Simulation summary

When manganese iron telluride (Mn2FeTe3) in No. 167 (+3% (0001) biaxial strain, out-of-plane dimension fixed) is calculated with DFT (PBEsol), the largest spin moment on one atom is 3.290 μB and the mean in-plane stress, positive in tension is 3.303 GPa. We ran DFT (PBE) on intermetallic LaCo3Ga2 in No. 191 and found that its largest spin moment on one atom is 0.710 μB. When Co2Ag2AlAs in P3m1 (+3% uniaxial strain along [0001]) is calculated with optB86b-vdW (remark: doubtful), the largest spin moment on one atom is 0.000 μB. When rubidium potassium vanadium oxide (Rb2K2V5O12) in No. 164 is calculated with PBE+U, the largest spin moment on one atom is 2.370 μB. When copper nickel telluride (Cu2NiTe3) in No. 187 is calculated with r2SCAN meta-GGA, the largest spin moment on one atom is 0.542 μB. We ran DFT (PBE) on O3-CrNaO2 (cell parameters taken from NaMoO2) and found that its largest spin moment on one atom is 3.043 μB. We ran r2SCAN meta-GGA on O3-type RuNaO2 (-1.5% [0001] uniaxial strain) and found that its largest spin moment on one atom is 0.868 μB. We ran HSE03 on a sheet of TaVMo2Se8 and found that its largest spin moment on one atom is 1.316 μB. We ran optB86b-vdW+U on Fe2OSe in No. 65 and found that its largest spin moment on one atom is 3.487 μB. We ran r2SCAN meta-GGA on CoSO4F in No. 15 and found that its largest spin moment on one atom is 3.110 μB. When Sr5Cr3O10 in I4/mmm is calculated with PBE+U, the largest spin moment on one atom is 3.500 μB. When bismuth iron oxide (BiFeO3) in No. 160 (at p = 12 GPa) is calculated with PBE+U (remark: doubtful), the largest spin moment on one atom is 4.234 μB. When BiFeO3 (rhombohedrally distorted perovskite, R3c) at ambient pressure is measured, the ordered moment is 4.11 μB (single crystal, for Fe). When a sheet of VW2S3Se3 is calculated with r2SCAN meta-GGA, the largest spin moment on one atom is 0.702 μB. When intermetallic La2Fe2AlSn in No. 62 is calculated with DFT (PBE), the largest spin moment on one atom is 1.970 μB. We ran DFT (PBE) on Mn4Al3C2 in P4/mmm and found that its largest spin moment on one atom is 0.660 μB. We ran r2SCAN meta-GGA on yttrium cobalt niobium oxide (YCoNb2O8) in No. 13 and found that its largest spin moment on one atom is 3.050 μB. When rubidium potassium nickel fluoride (RbK2NiF6) in No. 87 is calculated with PBE+U, the largest spin moment on one atom is 2.310 μB. We ran PBE+U on manganese nickel vanadium oxide (MnNiV2O6) in No. 2 and found that its largest spin moment on one atom is 4.590 μB. We ran AM05 on lanthanum iron aluminum oxide (LaFeAl2O6) in No. 225 (remark: not the ground state) and found that its largest spin moment on one atom is 3.858 μB. We ran HSE06 hybrid DFT on double perovskite IrLaBa2O6 in No. 148 ((0001) in-plane biaxial strain of +1.2%) and found that its largest spin moment on one atom is 1.299 μB. We ran DFT (PBEsol) on zinc manganese telluride (ZnMnTe2) in No. 8 (cell parameters taken from CdMnTe2) and found that its largest spin moment on one atom is 4.074 μB. When indium vanadium oxide (InVO3) in No. 155 is calculated with HSEsol, the largest spin moment on one atom is 1.565 μB. We ran PBE+U on KMn2F7 in Cmmm and found that its largest spin moment on one atom is 3.850 μB. We ran DFT (PBEsol) on hafnium zirconium molybdenum oxide (HfZr2MoO8) in No. 25 (remark: doubtful) and found that its largest spin moment on one atom is 1.705 μB. We ran DFT (PBE) on TlMnF3 in Pm-3m and found that its largest spin moment on one atom is 4.538 μB. In experiments on it, the ordered moment is 4.9 μB (for Mn, neutron powder diffraction). We ran r2SCAN meta-GGA on CuAlSb4O12 in P2/m and found that its largest spin moment on one atom is 0.215 μB. When an atomically thin sheet of Cr2F3Cl3 is calculated with DFT (PBE), the largest spin moment on one atom is 3.041 μB. When intermetallic Mo2Co in No. 225 (at p = 2.5 GPa) is calculated with DFT-LDA (remark: not the ground state; doubtful), the largest spin moment on one atom is 0.001 μB. We ran DFT (PBE) on lutetium manganese cobalt carbide (LuMn3CoC) in No. 191 and found that its largest spin moment on one atom is 1.930 μB. When Fe2Rb2O3F2 in No. 12 is calculated with r2SCAN meta-GGA, the largest spin moment on one atom is 3.930 μB. When FePb2TaO6 in Fm-3m is calculated with HSE06 hybrid DFT (remark: doubtful), the largest spin moment on one atom is 4.243 μB. In experiments on FePb2TaO6 (alloy, R3m), the ordered moment is 3.08 μB (for Fe, 10 K, neutron powder diffraction). When copper iron tin sulfide (Cu2FeSnS4) in No. 42 (+1% [100] uniaxial strain) is calculated with PBE0, the largest spin moment on one atom is 3.416 μB.